Q: What does rev-vdW-DF2+U give for CsCuCl3 [P63/mmc]?
A: The theoretical energy band gap is 0.00 eV.
In experiments on CsCuCl3 (hexagonal, P6122), the optical gap is 2.2 eV (film, 298 K, direct, UV-Vis Tauc plot).

Q: What does MACE-MPA-0 (machine-learned potential) give for Mg2HfGeO6 [R3]?
A: The elastic modulus C44 is 68.26 GPa, the ν (Hill average) is 0.266, the polycrystalline longitudinal elastic wave velocity v_l is 6.412 km/s, the speed of sound (shear waves, polycrystal) is 3.618 km/s and the elastic-constant Debye temperature T_D is 540.8 K.

Q: What does PET-MAD-S 1.6 (machine-learned potential) give for YAgZnP2 [P3m1, No. 156]?
A: The elastic modulus C44 is 4.72 GPa, the ν (Hill average) is 0.404, the polycrystalline longitudinal elastic wave velocity v_l is 4.409 km/s, the speed of sound (shear waves, polycrystal) is 1.770 km/s and the elastic-constant Debye temperature T_D is 222.2 K.

Q: What does LDA give for Sn3S2Se [P-3m1]?
A: The volume is 24.0 Å³ per atom.

Q: What does PBE+D4 give for Li3Mg3Ag2 [Amm2, No. 38] (under biaxial strain of -1% in the (001) plane)?
A: The DOS within ~0.2 eV of E_F is 0.323 states/eV per atom.

Task: estimate the PBE+D3(BJ) result for aurous bromide [P4_2/ncm, No. 138] (under biaxial strain of -2.4% in the (001) plane).
Answer: electron band mass 0.60 m0

Task: estimate the PBEsol result for DyTaO4 [P2/c] (-2% uniaxial strain along [010]) (remark: not the ground state).
Answer: magnetic moment per atom 0.83 μB/atom

Task: estimate the PBE result for Hf3AlN [Cmcm] (+2.25% biaxial strain in the (001) plane).
Answer: lattice parameter a 3.392 Å, cell length b 11.64 Å, unit cell dimension c 8.751 Å, density 11.08 g/cm^3, average nearest-neighbor distance 2.387 Å and shortest bond length from N to its first coordination sphere 2.251 Å
As measured, unstrained Hf3AlN (phase not stated) has a density of 11.2 g/cm³ (ceramic).

Task: estimate the PBE+D3 result for Cd2Zn2S3Se [Pm].
Answer: directional harmonic mean hole mass ⟨1/m_h*⟩⁻¹ 0.338 m0

Task: estimate the r²SCAN result for MoRuN2 [P3m1, No. 156] (P = 5 GPa).
Answer: volume 10.0 Å³ per atom

Task: estimate the PBEsol result for cubic perovskite lead metastannate [Pm-3m, No. 221].
Answer: volume 13.5 Å³ per atom
In the lab, PbSnO3 (Fd-3m) shows a volume of 15.39 Å³/atom (diffraction).

Q: What does PBEsol give for Al3PAsSb [Cm, No. 8] (lattice parameters set to Ga3PAsSb values)?
A: The average nearest-neighbor distance is 2.423 Å and the Al-site bond length averaged over the 4 nearest neighbours is 2.486 Å.

Q: What does HSE06@PBE give for LaY2LuO6 [Pm]?
A: The theoretical lowest direct band-gap energy E_dir is 5.957 eV.

Q: What does PET-OMAD-S+D3(BJ) (machine-learned potential) give for Hf3ZrS5Se3 [Pm, No. 6] (+4.5% uniaxial deformation along [100])?
A: The ΔE vs. the undeformed cell is 14.92 meV per atom and the axial stress under uniaxial loading (tensile positive) is 5.049 GPa.

Task: estimate the r²SCAN result for Mo4AlSe8 [F-43m].
Answer: DOS within ~0.4 eV of E_F 0.352 states/eV per atom, spin polarization near the Fermi level -46.58 % and highest spin magnetic moment among all atomic sites 0.239 μB

Q: What does PET-OMat-S (machine-learned potential) give for PtCo3GeSi3 [R3]?
A: The frequency of the lowest Γ-point optical mode (negative values denote imaginary frequencies) is 90.92 cm-1.

Task: estimate the PET-MAD-S 1.6 (machine-learned potential) result for Au3Ag3In2 [Pmm2, No. 25].
Answer: bulk elastic modulus 79 GPa

Q: What does PBEsol give for ThInTe [P4/nmm, No. 129]?
A: The frequency of the lowest Γ-point optical mode (negative values denote imaginary frequencies) is 50.97 cm-1.

Q: What does PBEsol give for CSi3 [P3m1, No. 156]?
A: The frequency of the lowest Γ-point optical mode (negative values denote imaginary frequencies) is 131.0 cm-1.

Q: What does r²SCAN give for a 2D sheet of ScSbSeTe2?
A: The ΔE_f is -0.84 eV/atom.

Task: estimate the PW91 result for Ga4ISe2S [Cm, No. 8].
Answer: DOS within ~0.2 eV of E_F 0.417 states/eV per atom

Task: estimate the PBE result for TaNbO5 [I4mm, No. 107].
Answer: ΔE_f -2.64 eV/atom

Task: estimate the CHGNet 0.3.0 (machine-learned potential) result for MnCdNF [P-6m2] (at 5 GPa).
Answer: volume 14.5 Å³ per atom

Task: estimate the PBE result for AuGaS2 [C2/m, No. 12].
Answer: density 7.445 g/cm^3, average nearest-neighbor distance 2.513 Å, lattice parameter a 6.401 Å, cell length b 3.628 Å, unit cell dimension c 7.091 Å and lattice angle β of the conventional cell 116.4 degrees

Q: What does r2SCAN0 give for zinc blende zirconium(IV) carbide [F-43m, No. 216]?
A: The theoretical lowest direct band-gap energy E_dir is 1.667 eV.

Task: estimate the PBE result for Sc2Ni2Al [P4/mbm, No. 127].
Answer: magnetic moment per atom 0.00 μB/atom

Q: What does GFN1-xTB (tight binding) give for ordered In0.5Al0.5P [P3m1, No. 156] (P3m1-ordered, unlike-pair fraction 33%)?
A: The volume is 23.9 Å³ per atom.

Task: estimate the LAK result for rutile germanium(IV) oxide (biaxially strained by -3% in the (001) plane, cell otherwise fixed).
Answer: theoretical lowest direct band-gap energy E_dir 3.165 eV
In experiments on unstrained GeO2 (rutile, P42/mnm), the band gap is 4.68 eV (10 K, optical absorption).

Q: What does EAM (force field) give for CoPd [C2/m, No. 12]?
A: The volume is 13.2 Å³ per atom.

Task: estimate the PET-MAD-S 1.6 (machine-learned potential) result for HfGe5N8 [I-4, No. 82].
Answer: volume 11.9 Å³ per atom

Q: What does r2SCAN+D3(BJ) give for demicheleite-(Cl) (bismuth thiochloride) [Pnma, No. 62] (under biaxial strain of +1% in the (001) plane)?
A: The electron band mass is 0.73 m0.

Task: estimate the PBEsol result for HfTi2MoN4 [P3m1, No. 156].
Answer: ΔE_f -1.47 eV/atom